{"formula": "W3MoS2Se6", "sg": "P3m1", "case": "sulfur-site chlorine (next to 3 Mo), 1-in-6 replacement", "xc": "PBE+D3(BJ)", "unit-cell parameter a [Å]": 3.247, "cell parameter along the c axis [Å]": 25.21, "average distance from the impurity site to the 3 nearest atoms [Å]": 2.500, "lattice volume change on a per-atom basis [%]": 0.026}
{"formula": "MnNi2Pd3Ge3 (manganese nickel palladium germanide)", "sg": "Amm2", "xc": "DFT (r2SCAN)", "density of states within about 0.4 eV of the Fermi energy [states/eV per atom]": 0.297, "spin polarisation of the electronic states near the Fermi level [%]": -19.51, "max. atomic spin moment m_s [Bohr magnetons]": 3.908}
{"formula": "W2MoSi6 (tungsten molybdenum silicide)", "sg": "C222", "case": "neutral vacancy on the tungsten sublattice, 36-atom simulation cell, with respect to the elemental phases", "xc": "DFT-PBEsol", "defect formation enthalpy ΔH_f [eV]": 2.4}
{"formula": "In2SeS", "sg": "Cm", "case": "sheet, 1 layer", "xc": "PBE0@PBE", "theoretical band gap E_g [eV]": 3.1}
{"formula": "Sn2GeSi5", "sg": "R3m", "case": "neutral vacancy on the silicon sublattice (next to 4 Sn), simulation box of 32 atoms", "xc": "DFT-PBEsol", "density of states within about 0.4 eV of the Fermi energy [states/eV per atom]": 0.193}
{"formula": "LiAg2 intermetallic", "sg": "P2/m", "case": "(001)-oriented surface, film thickness 13.5 Å", "xc": "DFT (LDA)", "avg. NN distance r_NN [Å]": 2.730, "film thickness t from the outermost nuclear positions [Å]": 12.44, "shortest interatomic distance [Å]": 2.702}
{"formula": "TiNbC2 (titanium niobium carbide)", "sg": "P4/mmm", "case": "(110)-oriented surface, film thickness 4.4 Å", "xc": "DFT (r2SCAN)", "work function φ [eV]": 3.6}
{"formula": "HfNbS4 (hafnium niobium sulfide)", "sg": "P-3m1", "case": "neutral vacancy on the hafnium sublattice, 24-atom simulation cell, with respect to the elemental phases", "xc": "PET-OMat-S (machine-learned potential)", "remark": "doubtful: it includes the strain energy of another functional's geometry", "defect formation enthalpy ΔH_f [eV]": 8.3}
{"formula": "Li2TaNbO6 (lithium tantalum niobium oxide)", "sg": "R3", "xc": "SevenNet-0 (machine-learned potential)", "volume [Å3/atom]": 11}
{"formula": "Cd2P3Cl", "sg": "C2/c", "xc": "SCAN", "theoretical band gap E_g [eV]": 1.4, "experimental value": "band gap 1.87 eV (powder)"}
{"formula": "CoP3 (cobalt phosphide)", "sg": "Im-3", "case": "neutral vacancy on the cobalt sublattice, simulation box of 32 atoms", "xc": "DFT-PBE", "density of states within about 0.4 eV of the Fermi energy [states/eV per atom]": 0.211}
{"formula": "NaCl-type HfC", "xc": "DFT-PBE", "bulk modulus K [GPa]": 251, "experimental value": "bulk modulus 241 GPa (298 K)"}
{"formula": "(11-20) Al2GaP2As surface", "sg": "P3m1", "case": "film thickness 7.8 Å", "xc": "PET-OMat-S+D3(BJ) (machine-learned potential)", "surface formation energy [J/m^2]": 1.0}
{"formula": "PbO", "sg": "Pmn21", "case": "sheet, 1 layer", "xc": "DFT (LDA)", "VBM depth below vacuum [eV]": 5.0}
{"formula": "shandite Ni3Sn2S2", "xc": "DFT (LDA)", "remark": "doubtful", "density of states within about 0.4 eV of the Fermi energy [states/eV per atom]": 0.474}
{"formula": "B33 NiTi", "sg": "Cmcm", "xc": "DFT-PBEsol", "density of states within about 0.2 eV of the Fermi energy [states/eV per atom]": 0.697, "average electron speed at the Fermi level [10⁵ m/s]": 2.046}
{"formula": "TlSe-type TlInTe2", "xc": "PET-MAD-S 1.6 (machine-learned potential)", "volume [Å3/atom]": 34, "experimental value": "volume 32.38 Å³/atom (diffraction)"}
{"formula": "Al12Sb3PAs8", "sg": "Cm", "xc": "DFT-PBE", "E_f [eV per atom]": -0.4}
{"formula": "zinc-blende BeS", "sg": "F-43m", "case": "(110) surface, 10.3 Å film", "xc": "SCAN", "theoretical lowest direct bandgap [eV]": 3.986}
{"formula": "Cd5HgS3Te3", "sg": "Pm", "xc": "HSE06@PBE", "theoretical widest gap in the density of states around E_F [eV]": 0.795, "theoretical energy of the lowest unoccupied state relative to the highest occupied state [eV]": 0.795}
{"formula": "(010) Bi4AsTe4I surface", "sg": "C2/m", "case": "film thickness 8.7 Å", "xc": "DFT-PBE", "VBM depth below vacuum [eV]": 4.9}
{"formula": "Mn2AsPS6", "case": "two-dimensional crystal", "xc": "BLYP", "remark": "doubtful", "CBM depth below vacuum [eV]": 4.4}
{"formula": "LiAuI4", "sg": "P21/c", "case": "sheet, 2 layers", "xc": "HSE06@PBE", "theoretical lowest direct bandgap [eV]": 1.348}
{"formula": "Ge2SnSiO8", "sg": "P1", "xc": "revPBE+D3(BJ)", "average electron effective mass [m_0]": 0.60}